Simulation summary

[PBEsol] Cu₆MoNb [P4/mmm], lattice fixed to that of NbMoAl₆: density of states within about 0.2 eV of the Fermi level = 1.133 states/eV per atom, spin polarisation near the Fermi level = 13.80 %, largest spin moment on one atom = 1.121 μB
[HSE06] NiAu2Ga [Pmmm] (remark: without LO-TO splitting): top optical phonon = 191 cm-1
[TM] Be₂TeO [Cmmm]: onset of strong absorption (10 per μm) = 3.270 eV, reflectance at 589 nm = 21.42 %, refractive index at 589 nm = 2.722, extinction coefficient at 589 nm = 0.047, refractive index at 193 nm = 2.353, extinction coefficient at 193 nm = 2.037
[HSE12] Li₂NaRbSe₂ [P4mm], lattice fixed to that of RbNaLi₂S₂: computed band gap = 3.4 eV
[SevenNet-0 (machine-learned potential)] ZnPdY₄ [P4/mmm]: energy of formation = -0.4 eV/atom
[PBEsol] InIrHfMg [F4̄3m]: volume = 17 Å³/atom
[vdW-DF-cx+U+SOC] YZr2N3 [P-3m1]: computed band gap = 0.0 eV
[optB88-vdW] V₂TaSi₆ [C222]: density of states within about 0.2 eV of the Fermi level = 0.494 states/eV per atom
[SG4] AgSb₃ [P4/mmm]: energy of formation = 0.1 eV/atom
[HSEsol] AlInPAs [P222₁]: computed band gap = 1.8 eV
[HLE16] ordered KSe₀.₇₅S₀.₂₅ [P3m1]: hole mass (harmonic mean over directions) = 1.908 m_e
[HSE06] CdSiP₂ chalcopyrite, at a pressure of 2 GPa: computed band gap = 2.0 eV; vs lab value: CdSiP2 (I-42d) at ambient pressure: band gap 2.2 eV
[HSE12s] GaZn₃Zr₂ [Pmm2]: computed band gap = 0.0 eV
[PBEsol] YBaNO [P4/mmm] (remark: without LO-TO splitting): top optical phonon = 383 cm-1
[PBEsol] In₅NP₂As₂ [R3m], at a pressure of 1 GPa: volume = 24 Å³/atom
[HSE06] AlZn₂Sc [P4/mmm], lattice fixed to that of ScZn₂Ga: computed band gap = 0.0 eV
[r2SCAN] ZnInHf [P4/nmm]: density = 9.512 g/cm³, mean distance to the nearest neighbour = 2.919 Å, lattice constant a = 3.187 Å, lattice constant c = 12.33 Å, mean distance from the In site to its 14 nearest neighbours = 3.359 Å
[r2SCAN+D4] La₃NOS₂ [C2/m] (remark: doubtful: it includes the strain energy of another functional's geometry): energy of formation = -2.7 eV/atom
[MEAM (force field)] Cu [Im3̄m]: volume = 12 Å³/atom; vs lab value: Cu (Fm-3m): volume 11.79 Å³/atom (293 K, diffraction)
[rVV10] PtTiS₂Se₂ [P3m1], uniaxial [11̄00] strain of -2%: lowest optical phonon at the zone centre (negative if imaginary) = 29.75 cm⁻¹
[SCAN+rVV10] Ga₂In₃P₄Sb [R3m] (remark: doubtful: it includes the strain energy of another functional's geometry): energy of formation = -0.2 eV/atom
[r2SCAN] InAuSb2 [P-4m2]: lowest optical phonon at the zone centre (negative if imaginary) = 21.94 cm⁻¹
[r2SCAN+D3(BJ)] AlGaPBi [Cc]: energy of formation = -0.2 eV/atom
[PET-OMat-S (machine-learned potential)] BaCa2SeO6 [R-3], -1% biaxial strain in the (0001) plane (remark: without LO-TO splitting): top optical phonon = 650 cm-1
[TPSSh] K5AuAs2 [R-3m], on the lattice of K5AuP2: computed smallest direct gap = 1.878 eV
[revPBE0+SOC] SnCdNaKS₄ [I4̄] (remark: without LO-TO splitting): top optical phonon = 355 cm-1
[r2SCAN] PbSn4SeTe4 [I4mm]: volume = 32 Å³/atom
[HSE06+D3(BJ)] VSeCl [P2₁/m] (remark: doubtful: the cell isn't fully relaxed): volume = 20 Å³/atom
[r2SCAN+SOC] Ti2ZrS5Se [P3m1] (remark: doubtful: it includes the strain energy of another functional's geometry): energy of formation = -1.6 eV/atom
[HSE06] Al₃In₂As₃P₂ [R3m], at a pressure of 1.5 GPa: computed band gap = 2.1 eV
[PET-OMAD-S (machine-learned potential)] pyrite PdSe₂ (remark: without LO-TO splitting): top optical phonon = 191 cm-1; vs lab value: PdSe2 (orthorhombic puckered pentagonal layered, Pbca): highest zone-centre phonon 271.5 cm⁻¹ (300 K, Raman)
[vdW-DF-C09] GaAlNa₂S₄ [I4̄2m] (remark: without LO-TO splitting): top optical phonon = 451 cm-1